[PET-OMat-S (machine-learned potential)] CaAl3Ge (Cm) (remark: doubtful): mean atomic volume = 21 Å³ per atom
[DFT (LDA)] In2B5N6P (R3m): mean atomic volume = 9 Å³ per atom
[DFT-PBEsol] KAg2InCl6 (R-3): mean atomic volume = 28 Å³ per atom
[DFT-HSE06] IrRhPt10 (C2/m), +1.5% isotropic strain within the (001) plane: mean atomic volume = 15 Å³ per atom
[DFT (LDA)] rocksalt PbSe (Fm-3m), -2.4% [111] uniaxial strain: mean atomic volume = 27 Å³ per atom [measured: unstrained PbSe (Fm-3m): volume 28.71 Å³/atom (diffraction)]
[DFT-r2SCAN] Sn2Si7Ge (Cm): mean atomic volume = 23 Å³ per atom
[Tersoff (force field)] GeSi7 (P3m1): mean atomic volume = 20 Å³ per atom
[DFT-HSE06] VRuGe (P-6m2): mean atomic volume = 14 Å³ per atom
[PBEsol+D3(BJ)] KCaAs (P4/nmm): mean atomic volume = 31 Å³ per atom
[DFT-r2SCAN] ordered Mg0.75Hg0.25Se (Pm-3m): mean atomic volume = 22 Å³ per atom
[DFT-r2SCAN] CsTlTaSI5 (Imm2): mean atomic volume = 41 Å³ per atom
[PET-OMAD-S (machine-learned potential)] B2 ScRh (Pm-3m): mean atomic volume = 16 Å³ per atom [measured: volume 16.45 Å³/atom (diffraction)]
[PET-MAD-S 1.6+D3(BJ) (machine-learned potential)] ordered Zn0.5Cd0.5Se (Cm), P = 1 GPa: mean atomic volume = 25 Å³ per atom
[r2SCAN-L] Al2Si2O7 (C2/m): mean atomic volume = 10 Å³ per atom
[PBE0] stannite-type Cu2HgGeS4, -1.5% [110] uniaxial strain: mean atomic volume = 20 Å³ per atom [measured: unstrained Cu2HgGeS4 (I-42m): volume 19.84 Å³/atom (diffraction)]
[GAM] Li2TlPO4 (I-42m): mean atomic volume = 13 Å³ per atom
[DFT (LDA)] Zr3Te2Se (R32): mean atomic volume = 22 Å³ per atom
[DFT-r2SCAN] CrRu2 (I4/mmm): mean atomic volume = 13 Å³ per atom
[DFT-PBEsol] Fe2Al (P-3m1): mean atomic volume = 12 Å³ per atom
[optPBE-vdW] RbMg4PAs2 (P4/mmm): mean atomic volume = 26 Å³ per atom
[DFT-r2SCAN] MgHg3SeTe3 (R3m): mean atomic volume = 34 Å³ per atom
[DFT-r2SCAN] HfV4W (F-43m): mean atomic volume = 15 Å³ per atom
[DFT-r2SCAN] V2TaSn (Cmcm), -0.75% biaxial strain in the (001) plane: mean atomic volume = 16 Å³ per atom
[SevenNet-l3i5 (machine-learned potential)] Hf2N2O (I4/mmm): mean atomic volume = 17 Å³ per atom
[DFT-PBEsol] Mg2Y2Ag3Au (I4mm): mean atomic volume = 20 Å³ per atom
[DFT-PBEsol] Mg2Nb2S7 (C2/m): mean atomic volume = 24 Å³ per atom
[DFT (LDA)] KCuTe (P-6m2): mean atomic volume = 27 Å³ per atom [measured: KCuTe (P63/mmc): volume 28.57 Å³/atom (diffraction)]
[HSE03] CaZrN2 (R-3m): mean atomic volume = 13 Å³ per atom
[BEEF-vdW] CoIrAg (I4mm): mean atomic volume = 15 Å³ per atom
[r2SCAN+SOC] YIr2B2 (Fddd): mean atomic volume = 15 Å³ per atom [measured: volume 14.40 Å³/atom (diffraction)]
[rVV10] WVS3Te (P3m1): mean atomic volume = 20 Å³ per atom
[DFT-r2SCAN] ordered FeAl1.5Ga0.5 (C2): mean atomic volume = 13 Å³ per atom